crystal	space group	system	theory	remark	result	experimental value
ordered ZrGe0.5Sn0.5	P3m1	-	PET-MAD-S 1.6 (machine-learned potential)	without LO-TO splitting	highest-frequency Γ mode without LO–TO splitting 276 1/cm	-
TiZrHfN3	Imm2	(001)-plane biaxial strain: +1.5%	PBEsol	-	longest center-to-vertex distance in the Zr coordination polyhedron 2.279 Å; perpendicular strain ε⊥ along the (001) normal -1.011 %	-
SnCdO2	P21/m	under 9 GPa	PBE+D3(BJ)	-	volume 15.2 Å³ per atom	-
ReVSe4	P-6m2	constrained to the WReSe4 lattice	PBE+D3(BJ)	-	density of states N(E) averaged over approximately EF ± 0.2 eV 0.763 states/eV per atom; degree of spin polarisation around EF -4.19 %; maximum local spin moment 0.663 μB	-
ordered Mg0.5Zn0.5Se	P-4m2	-	LAK	-	directionally averaged hole effective mass (harmonic mean) 0.452 m0	-
rock salt TaC	Fm-3m	-	PBEsol	-	ρ 14.61 g/cc; avg. NN distance rNN 2.222 Å; a 4.443 Å; ⟨d⟩ from the Ta site to its 6 NNs 2.222 Å	density = 14.5 g/cm³ (NaCl type, X-ray density), a = 4.451 Å (B1)
Hf4C3N	R-3m	+1% biaxial strain in the (0001) plane	PBE	-	perpendicular strain ε⊥ along the (0001) normal -0.501 %	-
ZrCaO3	I4/mcm	-	vdW-DF-cx	-	calculated energy band gap 3.65 eV	-
Na2O	Pnma	-	PBE+D3(BJ)	doubtful	directionally averaged hole effective mass (harmonic mean) 1.054 m0	-
PtSe2	-	free-standing 2D crystal, uniaxial strain εyy = +0.5%, y in-plane and ⊥ shortest lattice vector	r2SCAN	-	frequency of the lowest Γ-point optical mode (negative values denote imaginary frequencies) 177.3 1/cm	-
Zn2MgO3	Cm	Cm-ordered, unlike-pair fraction 44%	PBEsol	-	energy difference ΔE with respect to the Cm arrangement having 50% dissimilar-atom pairs 0.660 meV atom⁻¹	-
Sn2VS6	P-3m1	uniaxially strained by -2% along [11-20]	LDA	-	net spin moment 0.11 μ_B/atom	-
ReBaO3	Pm-3m	-	PBE	-	volume 13.3 Å³ per atom	-
Se5S	P1	-	LDA	-	volume 22.6 Å³ per atom	-
zinc-blende BeSe	F-43m	-3.6% uniaxial strain along [111], other dimensions held	PBEsol	-	ε(0) 7.6	-
PtRb2C2	P-3m1	-	SevenNet-0 (machine-learned potential)	-	Hill shear modulus 11.73 GPa; E_VRH 30.85 GPa; elastic stiffness constant C11 31.61 GPa; elastic stiffness constant C12 14.20 GPa; elastic stiffness constant C13 4.43 GPa; elastic stiffness constant C33 198.8 GPa	-
WSSe	-	free-standing 2D crystal, uniaxial strain of +1.5% parallel to the shortest primitive vector, no Poisson relaxation	HSE06	doubtful	ionization potential 5.46 eV	-
ordered Sn0.5Si0.5S2	I-4	-	PET-OMat-S (machine-learned potential)	-	frequency of the lowest Γ-point optical mode (negative values denote imaginary frequencies) 83.40 1/cm	-
Re3B	Cmcm	uniaxially strained by +1% along [010]	PBE	-	calculated energy band gap 0.00 eV	unstrained Re3B (Cmcm): band gap = 0 eV (a metal, no gap)
Zn2AsBr	P3m1	(11-20)-plane biaxial strain: -1.5%	PET-MAD-S 1.6 (machine-learned potential)	-	volume 25.1 Å³ per atom	-
SnGe2SiO8	C2/m	-	MACE-MPA-0 (machine-learned potential)	-	volume 9.9 Å³ per atom	-
Sb2GaP3	P-6m2	-	MACE-MPA-0 (machine-learned potential)	without LO-TO splitting	highest-frequency Γ mode without LO–TO splitting 208 1/cm	-
MoPt2-type Pt2V	-	-	PBE	-	formation energy from the elements -0.56 eV/atom	formation enthalpy = -111.6 kJ/mol, or -0.3856 eV/atom (direct synthesis calorimetry at 1473 K)
ZnS	R3m	-	PBEsol	-	frequency of the lowest Γ-point optical mode (negative values denote imaginary frequencies) 55.23 1/cm	-
AuPb2Sn2	Aea2	-	SevenNet-0 (machine-learned potential)	doubtful: it relaxed to a cell whose proportions differ from the given one's by over 8%	volume 28.3 Å³ per atom	-
Co-åkermanite (CoCa2Si2O7)	-	-	PBE+U	-	a 7.898 Å; unit-cell edge length c 5.064 Å	a = 7.842, c = 5.025 Å (diffraction)
SnInNi3	Pnma	-	PBE	-	formation energy from the elements -0.19 eV/atom	-
Ge2CO6	C222	-	PBE	-	a 5.082 Å; lattice parameter b 8.589 Å; unit-cell edge length c 5.532 Å; ρ 3.484 g/cc; avg. NN distance rNN 1.552 Å; shortest C–neighbor distance in the first coordination shell 1.392 Å	-
GaB3N2P2	Imm2	+1.6% biaxial strain in the (010) plane, other dimensions held	MACE-MPA-0+D3(BJ) (machine-learned potential)	doubtful: it relaxed to a cell whose proportions differ from the given one's by over 8%; without LO-TO splitting	highest-frequency Γ mode without LO–TO splitting 1062 1/cm	-
MnS	P63/mmc	-	LDA	doubtful	density of states N(E) averaged over approximately EF ± 0.2 eV 0.198 states/eV per atom	-
HgCsSb	P63/mmc	-	PBEsol0	doubtful: the step to a band edge, which was taken from another method's bands, may not hold here	calculated Eg (direct) 0.676 eV	-
GaSc2N3	Immm	-	PET-OMat-S (machine-learned potential)	-	frequency of the lowest Γ-point optical mode (negative values denote imaginary frequencies) 54.87 1/cm	-